ScAu2 (I4/mmm) by PET-OMat-S (machine-learned potential) -> volume 18.7 Å³/atom
W2MoO9 (P-3m1), +2.4% biaxial strain in the (11-20) plane by PBEsol -> volume 14.1 Å³/atom
wurtzite CdSe by PBEsol -> volume 28.3 Å³/atom; vs experiment: volume 28.05 Å³/atom (diffraction)
Ba2ZrS4 (I4/mmm) by PBE -> volume 28.4 Å³/atom
W3HfC2 (P6_3/mmc), -1% (0001) biaxial strain by PBEsol -> volume 13.0 Å³/atom
CuAu-I ordered GaInAs2, -0.75% (001) biaxial strain by r2SCAN -> volume 25.3 Å³/atom
La2NiMnS6 (Fm-3m), at 2.5 GPa by PET-OMat-S (machine-learned potential) -> volume 18.9 Å³/atom
Si3Ge5 (P-43m) by PBEsol -> volume 21.8 Å³/atom
MgGeO2 (P4/nmm) by LDA -> volume 12.7 Å³/atom
AlGaInN3 (Cc) by PBEsol -> volume 12.2 Å³/atom
R8 Si by vdW-DF-C09 -> volume 18.3 Å³/atom; vs experiment: Si (Fd-3m): volume 20.02 Å³/atom (300 K, diffraction)
ScYSi2O7 (C2) by PET-OMAD-S+D3(BJ) (machine-learned potential) -> volume 11.9 Å³/atom
B20 RuGe by PBEsol -> volume 14.1 Å³/atom
Sc2RhLi (Fm-3m) by r2SCAN -> volume 17.5 Å³/atom
hexagonal BaCl2, uniaxially strained by -3% along [0001] by PBEsol -> volume 28.1 Å³/atom; vs experiment: unstrained BaCl2 (Fm-3m): volume 32.95 Å³/atom (diffraction)
PbSc2S4 (Pnma), uniaxially strained by +2% along [001] by MACE-MPA-0 (machine-learned potential) -> volume 22.0 Å³/atom; vs experiment: unstrained PbSc2S4 (Pnma): volume 21.40 Å³/atom (diffraction)